NbCl4 (C2/m): theory against experiment

Density. Measurements give 3.2 g/cm³ (monoclinic, 298 K), 3.23 g/cm³ and 3.14 g/cm³. Calculations give 3.217 g/cm³ with r2SCAN+D3(BJ), 3.195 g/cm³ with PBE+D3(BJ), 3.21 g/cm³ with r2SCAN+rVV10 and 3.11 g/cm³ with r2SCAN+D4.

Volume. Experiment gives 24.57 Å³/atom (diffraction). Calculations give 24.83 Å³/atom with r2SCAN+D3(BJ)-ATM, 24.3 Å³/atom with r2SCAN+rVV10, 23.14 Å³/atom with vdW-DF-cx, 24.56 Å³/atom with optB88-vdW, 24.23 Å³/atom with r2SCAN+D3(BJ), 24.09 Å³/atom with rev-vdW-DF2, 25.23 Å³/atom with MACE-MPA-0+D3(BJ) (machine-learned potential), 21.26 Å³/atom with LDA, 25.04 Å³/atom with r2SCAN+D4, 24.5 Å³/atom with PET-MAD-S 1.6+D3(BJ) (machine-learned potential) and 24.39 Å³/atom with PBE+D3(BJ).

Formation energy. In the lab it is -694.5 kJ/mol, or -1.44 eV/atom (formation enthalpy, 298 K) and -695 kJ/mol, or -1.441 eV/atom (formation enthalpy, 298 K). Calculations give -1.415 eV/atom with PBE+D3(BJ), -1.596 eV/atom with r2SCAN+D3(BJ)-ATM, -1.577 eV/atom with r2SCAN+D3(BJ), -1.47 eV/atom with MACE-MPA-0+D3(BJ) (machine-learned potential), -1.607 eV/atom with r2SCAN+D4, -1.619 eV/atom with r2SCAN+rVV10, -1.744 eV/atom with vdW-DF-cx, -1.596 eV/atom with PET-MAD-S 1.6+D3(BJ) (machine-learned potential) and -1.477 eV/atom with rev-vdW-DF2.